| Crystal | Symmetry | System | experiment | Theory | Remark | Result |
|---|---|---|---|---|---|---|
| sulvanite Cu3VS4 | P-43m | - | density = 4 g/cm³ (sulvanite, specific gravity, natural mineral) | r²SCANh | - | calculated minimum vertical gap between the valence and conduction bands 2.20 eV; mass per unit volume 3.91 g/cm³; energy above the convex hull of competing phases -114 meV per atom |
| ordered Sr0.25Ca0.75SbS2F | No. 1 | - | - | r²SCAN+rVV10 | - | mass per unit volume 4.02 g/cm³; energy above the convex hull of competing phases 4 meV per atom; cohesive energy per atom 4.35 eV atom⁻¹ |
| MnNiSn | No. 63 | - | - | r2SCAN | - | mass per unit volume 8.38 g/cm³; energy above the convex hull of competing phases 23 meV per atom; cohesive energy per atom 3.89 eV atom⁻¹; DOS at EF 0.27 per eV per atom |
| CsKS | No. 216 | - | - | HSE06 with spin-orbit coupling where it matters, averaged at 300 K | - | average hole effective mass (HSE06) 2.21 mₑ |
| NdNbO4 (neodymium orthoniobate) | No. 13 | start: r²SCAN | - | G0W0 from r²SCAN | 4f levels left out | minimum direct band gap Eg (G0W0 on r2SCAN) 5.84 eV; G₀W₀/r²SCAN gap difference Eg(direct) − Eg(fundamental) 0.39 eV |
| PtIn2Se4 | No. 87 | - | - | r²SCAN+rVV10 with the gap of HSE06, with independent particles | - | maximum refractive index over all polarization directions at a wavelength of 1550 nm 2.98 |
| Sb2S3 (diantimony trisulfide) | No. 62 | - | volume = 24.41 Å³/atom (diffraction) | HSE06+D3 | - | V/N 23.0 Å3/atom |
| ordered Hf0.75Zr0.25O2 | No. 111 | - | - | r2SCAN | - | formation energy per atom -3.74 eV atom⁻¹ |
| PbSnSb2Te2 | No. 156 | - | - | r²SCAN+rVV10 | without spin-orbit coupling | calculated band gap Eg 0.25 eV |
| Cd2Te3I4 | No. 164 | - | - | r²SCAN+D4 | - | net magnetic moment μ 0.00 μB per atom |
| ordered Sb2Te2.5Se0.5 | No. 166 | - | - | r²SCAN+rVV10 | - | V/N 32.0 Å3/atom |
| Sr2CaHf2Ta2O12 | No. 1 | - | - | r2SCAN | - | shear elastic modulus 87 GPa; Young's modulus 222 GPa |